crystal; symmetry; case; functional; remark; highest zone-center phonon frequency [cm⁻¹]; experimental value
trigonal ordered GaTe0.75Se0.25; P3m1; 1.5 GPa; PET-OMat-S+D3(BJ) (machine-learned potential); without LO-TO splitting; 289; -
monoclinic Sb2O3 (diantimony trioxide); P21/c; ε_biax = -3.6% in the (010) plane, all other strains zero; rVV10; without LO-TO splitting; 590; unstrained Sb2O3 (Pccn): highest zone-centre phonon 683.3 cm⁻¹ (powder, Raman)
Ti2V2CN3; Cmmm; -; HSE06; without LO-TO splitting; 769; -
rhombohedral ordered In0.5Ga0.5S; R3m; +1% axial strain in the [0001] direction; PET-OMat-S+D3(BJ) (machine-learned potential); without LO-TO splitting; 331; -
hexagonal Ca1 Mg3; P63/mmc; -; r²SCAN; without LO-TO splitting; 234; -
rhombohedral Ca1 Cu4 P2; R-3m; (0001) plane strained biaxially by +1%; PBEsol; without LO-TO splitting; 295; -
orthorhombic Cr1 Nb5; Cmmm; -; r²SCAN; without LO-TO splitting; 245; -
hexagonal B2 Ba3 O12 Ti3; P-62m; (0001) plane strained biaxially by +0.8%; PBEsol; without LO-TO splitting; 1302; -
cubic Fe4 Ta1 Ti1; F-43m; -; r²SCAN; "doubtful; without LO-TO splitting"; 415; -
tetragonal Cu1 Ga4 In1 S8; P-42m; -; PBEsol; without LO-TO splitting; 377; -
orthorhombic ordered RhCd0.5Hg1.5; Cmmm; uniaxial strain ∥ [010]: +3%, transverse dimensions constant; PET-OMat-S (machine-learned potential); without LO-TO splitting; 146; -
graphite (C); P63/mmc; +1.2% shear strain between [11-20] and [0001]; GFN1-xTB (tight binding); "doubtful: the differences between the cells may be largely numerical noise or rounding; without LO-TO splitting"; 1511; unstrained C (graphite, P63/mmc): highest zone-centre phonon 1588 cm⁻¹ (E1u infrared-active mode, infrared spectroscopy)
orthorhombic As1 Ga2 In1 Sb2; Imm2; -; PET-OMAD-S (machine-learned potential); without LO-TO splitting; 243; -
Tl2Ga2S3Te; P3m1; -; MACE-MPA-0+D3(BJ) (machine-learned potential); without LO-TO splitting; 274; -
tetragonal Ca1 Ge1 N1; P4/nmm; uniaxial strain ∥ [001]: +3%, transverse dimensions constant; r²SCAN; without LO-TO splitting; 700; -
BeMg4SSe4; R3m; -; PET-OMat-S (machine-learned potential); without LO-TO splitting; 515; -
tetragonal As1 In4 N2 P1; I-42m; -; PBEsol; without LO-TO splitting; 459; -
Co2NiZnN; P4/mmm; -; HSE06; without LO-TO splitting; 649; -
trigonal ordered Ga0.5Al1.5NP; P3m1; -; r²SCAN; without LO-TO splitting; 717; -
orthorhombic Au5 Ru1; Cmmm; -; r²SCAN; without LO-TO splitting; 159; -
trigonal Au2 Cd3; P-3m1; -; HSE03; without LO-TO splitting; 150; -
Mg2Zn2S3Te; R3m; -; BLYP; without LO-TO splitting; 370; -
rock-salt magnesium selenide; -; -0.75% axial strain in the [111] direction; r²SCAN; without LO-TO splitting; 186; -
hexagonal Cu1 Ni1 Sb2 Sr2; P-6m2; (0001) plane strained biaxially by -1.2%; HSE06; without LO-TO splitting; 217; -